{"compound": "MgNi2TaO6", "space_group": "R3", "method": "DFT (PBEsol)", "DOS within ~0.2 eV of EF [states/eV per atom]": 0.219, "spin polarisation in the vicinity of the Fermi level [%]": 96.79, "max. atomic spin moment ms [Bohr magnetons]": 1.213}
{"compound": "Ti6IrGa2", "space_group": "P-62m, no. 189", "method": "HSE06 hybrid DFT", "DOS within ~0.2 eV of EF [states/eV per atom]": 0.760}
{"compound": "YZrFeGe2", "space_group": "C2/m, no. 12", "method": "r²SCAN+rVV10", "computed energy band gap [eV]": 0.0}
{"compound": "Bi3O4At", "space_group": "P4/mmm, no. 123", "method": "PET-MAD-S 1.6 (machine-learned potential)", "V/N [Å3/atom]": 20}
{"compound": "AgCu2I4", "space_group": "P-42m, no. 111", "system": "under biaxial strain of +2% in the (110) plane", "method": "DFT (PBEsol)", "computed energy band gap [eV]": 0.0}
{"compound": "Fe6PtPd", "space_group": "Fm-3m, no. 225", "method": "DFT (PBEsol)", "DOS within ~0.2 eV of EF [states/eV per atom]": 1.046, "spin polarisation in the vicinity of the Fermi level [%]": -64.11, "max. atomic spin moment ms [Bohr magnetons]": 2.682}
{"compound": "Ni2AgCu5", "space_group": "C2/m, no. 12", "system": "under biaxial strain of +2% in the (010) plane", "method": "DFT (PBEsol)", "a-axis lattice constant [angstrom]": 17.04, "b [angstrom]": 2.528, "lattice constant c [angstrom]": 4.489, "mass density [g/cm³]": 9.355, "average distance from each atom to its closest neighbor [angstrom]": 2.500, "shortest Cu–X distance (X in the first shell) [angstrom]": 2.482}
{"compound": "Hg3SeTe2", "space_group": "I-4m2, no. 119", "method": "r2SCAN meta-GGA", "V/N [Å3/atom]": 34}
{"compound": "MnPd5Bi", "space_group": "P4/mmm, no. 123", "system": "parallel spin configuration", "method": "r2SCAN meta-GGA", "max. atomic spin moment ms [Bohr magnetons]": 4.198}
{"compound": "Zr4FeN2", "space_group": "Cmcm, no. 63", "system": "in the ferromagnetic phase", "method": "r2SCAN meta-GGA", "total magnetic moment per atom [μB/atom]": 0.1}
{"compound": "Al3PAs2", "space_group": "P-3m1, no. 164", "method": "PET-OMat-S (machine-learned potential)", "VRH shear modulus G [GPa]": 45.52, "Hill Young's modulus EH [GPa]": 116.7, "C11 [GPa]": 148.6, "C12 [GPa]": 58.98, "C13 [GPa]": 62.42, "C33 [GPa]": 137.2}
{"compound": "SrPbTe2", "space_group": "P4/mmm, no. 123", "method": "DFT (PBEsol)", "mass density [g/cm³]": 6.553, "average distance from each atom to its closest neighbor [angstrom]": 3.265, "a-axis lattice constant [angstrom]": 4.620, "lattice constant c [angstrom]": 6.530, "avg. NN distance at the Sr site (6 neighbors) [angstrom]": 3.266}
{"compound": "TiPtO4", "space_group": "P-421m, no. 113", "method": "SevenNet-l3i5 (machine-learned potential)", "V/N [Å3/atom]": 11}
{"compound": "Mn3Sn", "space_group": "Pm-3n, no. 223", "method": "r²SCAN+rVV10", "remark": "not the ground state", "ΔHf [eV atom⁻¹]": 0.0}
{"compound": "Ca6MoWO12", "space_group": "R-3", "method": "DFT (PBEsol)", "remark": "doubtful", "direction-averaged hole mass mh (harmonic mean) [m_e]": 3.299}
{"compound": "ZrS3", "space_group": "P21/m, no. 11", "system": "uniaxial strain ε = -2.25% along [001]", "method": "r²SCAN+rVV10", "direction-averaged hole mass mh (harmonic mean) [m_e]": 0.961, "measured": "unstrained ZrS3 (P21/m): hole mass 0.49 m_e (along a, nano-ARPES)"}